Calculated properties

Within HSE06 hybrid DFT, BeHgCdSe3 (Imm2, orthorhombic) is found to have a volume of 24.6 Å³/atom. Sc2C3N6 (C2/m, monoclinic) was studied in DFT (PBEsol), where its hole mass (harmonic mean over directions) equals 1.117 m_e, its shear modulus (Hill average) equals 57.79 GPa, its Young's modulus (Hill average) equals 150.3 GPa, its Poisson's ratio (Hill average) equals 0.300 and its longitudinal speed of sound in a polycrystal equals 8.268 km/s. Ta5Pt3 (Cmmm) was studied in optB88-vdW, where its energy of formation equals -0.46 eV/atom. Within r2SCAN meta-GGA, Pb7Sn3 (C2/m) (+2% biaxial strain in the (001) plane, other dimensions held) (remark: doubtful) is found to have an energy relative to the unstrained cell of 7.806 meV/atom. TiCu3 (Pm-3m, cubic) was studied in MACE-MPA-0 (machine-learned potential), where its bulk modulus equals 112 GPa. Cu2SiS3 (Cmc21, orthorhombic) was studied in r²SCAN+D3(BJ), where its calculated band gap equals 1.54 eV. Experiment gives Cu2SiS3 (Cc) a band gap of 2.56 eV (powder). Within PET-MAD-S 1.6 (machine-learned potential), WVRu6 (P-6m2, hexagonal) is found to have a shear modulus (Hill average) of 97.96 GPa, a Young's modulus (Hill average) of 259.7 GPa, an elastic constant C11 of 362.4 GPa, an elastic constant C12 of 193.7 GPa, an elastic constant C13 of 163.4 GPa and an elastic constant C33 of 473.7 GPa. Within PET-OMat-S (machine-learned potential), Y4As3N (Pm-3m, cubic) is found to have an elastic Debye temperature of 370.5 K. Na3AgBr3I (Cm, monoclinic) was studied in DFT (PBEsol), where its energy of formation equals -1.23 eV/atom. B5N3PAs (Imm2, orthorhombic) was studied in DFT (PBEsol) (remark: without LO-TO splitting), where its top optical phonon equals 1021 cm-1. Within DFT-LDA, InGaAl2N3Sb (Pm, monoclinic) (at the lattice parameters of InGaAl2N3As) is found to have a density of states within about 0.2 eV of the Fermi level of 0.199 states/eV per atom. Al7P2AsSb4 (R3m, rhombohedral) was studied in r2SCAN meta-GGA, where its volume equals 25.8 Å³/atom.